BiTe (Fm-3m): theory against experiment

### Volume
| source | value | notes |
|---|---|---|
| DFT (PBEsol) | 32.63 Å³/atom | calculated |
| DFT (PBE) | 34.41 Å³/atom | calculated |
| HSE06 hybrid DFT | 33.1 Å³/atom | calculated |
| PET-OMAD-S (machine-learned potential) | 32.58 Å³/atom | calculated |
| DFT-LDA | 32.16 Å³/atom | calculated |
| r2SCAN meta-GGA | 33.83 Å³/atom | calculated |
| GFN1-xTB (tight binding) | 30.56 Å³/atom | calculated |
| OFR2 | 32.71 Å³/atom | calculated |
| PET-OMat-S (machine-learned potential) | 34.17 Å³/atom | calculated |
| revTPSS | 33.2 Å³/atom | calculated |
| r2SCAN+rVV10 | 33.25 Å³/atom | calculated |
| rev-vdW-DF2 | 33.72 Å³/atom | calculated |
| RPBE | 35.22 Å³/atom | calculated |
| PET-MAD-S 1.6 (machine-learned potential) | 33.67 Å³/atom | calculated |
| expt. | 33.85 Å³/atom | diffraction |

### Lattice constant a
| source | value | notes |
|---|---|---|
| r2SCAN meta-GGA | 6.468 Å | calculated |
| DFT (PBEsol) | 6.391 Å | calculated |
| PBE+D3(BJ) | 6.407 Å | calculated |
| DFT (PBE) | 6.505 Å | calculated |
| expt. | 6.47 Å | halite, 298 K |